- C16H8F6O6S2 [P-1], at 6 GPa: PET-OMAD-S+D3(BJ) (machine-learned potential) V/N 8.8 Å3/atom; vs measured: C16H8F6O6S2 (P-1) at ambient pressure: volume 11.34 Å³/atom (100 K, diffraction)
- tetragonal Pt8Zr [I4/mmm, No. 139]: r2SCAN V/N 15.8 Å3/atom
- rhombohedral ordered Sn0.4Si0.2Ge0.4 [R3m, No. 160], biaxial ε_∥ = -2.4%, (0001) plane: r2SCAN V/N 26.0 Å3/atom
- monoclinic As2CoRh [P2_1/m, No. 11]: r2SCAN V/N 14.4 Å3/atom
- orthorhombic Au2Cu [Cmcm, No. 63], biaxial ε_∥ = -1%, (001) plane: PET-MAD-S 1.6 (machine-learned potential) V/N 15.7 Å3/atom
- tetragonal AlLuS4Zn [I-4, No. 82]: PBEsol V/N 20.9 Å3/atom
- tetragonal GaHgSe2 [I4/mcm, No. 140], under an applied pressure of 2 GPa: GAM V/N 26.6 Å3/atom
- trigonal Br6HgSbTl [P312, No. 149]: HSE06 V/N 37.6 Å3/atom